Computed values

GGA-PBEsol gives α-N4Si3 (+3% biaxial strain in the (0001) plane) a unit-cell edge length a of 8.023 Å, a length of lattice vector c of 5.561 Å, a crystallographic density Dx of 3.006 g/cc, a nearest-neighbor distance averaged over all atoms of 1.757 Å, a shortest Si–neighbor distance in the first coordination shell of 1.747 Å and a maximum first-shell Si–neighbour separation r_max of 1.782 Å. When unstrained N4Si3 (α, P31c) is measured, a = 7.758, c = 5.623 Å (single crystal) and the density is 3.19 g/cm³.
RPBE+D3 gives CdLiBi in P4/nmm a formation energy per atom of -0.29 eV/atom.
GGA-PBEsol gives ordered BaZr0.5Ti0.5O3 in No. 123 (+2.4% biaxial strain in the (001) plane) a strain perpendicular to the (001) plane of -1.342 %.
GGA-PBE predicts that rock-salt TiN in Fm-3m (+2% biaxial strain in the (001) plane, other dimensions held) has a nearest-neighbor distance averaged over all atoms of 2.126 Å, a shortest N–neighbor distance in the first coordination shell of 2.126 Å and a maximum first-shell N–neighbour separation r_max of 2.168 Å.
r²SCAN gives CrN in I4/mmm a B0 of 279 GPa. Experiment gives CrN (Pnma) a bulk modulus of 243 GPa (zero-pressure modulus from compression).
GGA-PBEsol gives MgInGe in F-43m an atomic volume of 23.8 Å^3/atom.
r²SCAN+rVV10 gives ordered Mo0.75W0.25Te2 in No. 44 (-2% biaxial strain in the (010) plane) a maximum first-shell Te–neighbour separation r_max of 2.714 Å and a strain perpendicular to the (010) plane of 1.066 %.
r²SCAN predicts that fluorite CaF2 (+2% biaxial strain in the (001) plane) (remark: without LO-TO splitting) has an ω_max(Γ) of 325 1/cm. Experimentally, unstrained CaF2 (fluorite, Fm-3m) has a highest zone-centre phonon of 320 cm⁻¹ (Raman spectroscopy).
vdW-DF-cx predicts that PtTe2 in P-3m1 has an atomic volume of 25.2 Å^3/atom. Measurements on PtTe2 (P-3m1) find a volume of 24.43 Å³/atom (diffraction).
GGA-PBEsol gives ordered Na0.5Li0.5FeF3 in No. 38 (+0.5% uniaxial strain along [100]) a maximum first-shell F–neighbour separation r_max of 2.263 Å and an average transverse strain of -0.175 %.
GGA-PBEsol predicts that NTaZr in No. 129 (on the lattice of TaMoN) has a calculated band gap of 0.00 eV.
LDA gives Ba2O6SnTi in No. 123 (remark: doubtful: it includes the strain energy of another functional's geometry) a formation energy per atom of -3.00 eV/atom.
PW91+U gives a sheet of NiI2 (remark: without LO-TO splitting) an ω_max(Γ) of 180 1/cm.
GGA-PBE gives a sheet of TaSnTe4 (remark: without LO-TO splitting) an ω_max(Γ) of 173 1/cm.
GGA-PBE gives a 2D sheet of AlBr6Cr (on the lattice of CrFeBr6) a net spin moment of 0.38 μ_B/atom.
GW (G0W0@PBEsol) gives cubic BaTiO3 in Pm-3m (+4.5% uniaxial strain along [001]) a calculated minimum direct band gap of 3.190 eV. In the lab, unstrained BaTiO3 (Pm-3m) shows a band gap of 3.41 eV (thermal gap from high-temperature equilibrium conductivity (above 600 C), conductivity minimum vs PO2).
CHGNet 0.3.0 (machine-learned potential) gives CNZr2 in No. 123 (+1.2% shear strain between [110] and [001]) an E_strain of 0.357 meV per atom and a shear stress component of 0.762 GPa.
GGA-PBE predicts that AsIn3Sb2 in No. 20 has an atomic volume of 34.1 Å^3/atom.
r²SCAN predicts that InAl2P2As in Imm2 has a calculated minimum direct band gap of 1.544 eV.
r²SCAN predicts that ordered Sc0.5In0.5N in No. 123 (+1% uniaxial strain along [110]) has an average transverse strain of -0.275 %.
EAM (force field) gives Pd2Ag3 in P4/mmm an atomic volume of 16.3 Å^3/atom.
r²SCAN predicts that NiAs-type PtSb (-2% biaxial strain in the (0001) plane) (remark: doubtful) has an E_strain of 9.868 meV per atom.
GGA-PBEsol gives ordered Mg0.2Zn0.8O in No. 8 (+1% biaxial strain in the (100) plane) an atomic volume of 11.9 Å^3/atom.
MACE-MPA-0 (machine-learned potential) predicts that InN3ScY in No. 156 (remark: without LO-TO splitting) has an ω_max(Γ) of 549 1/cm.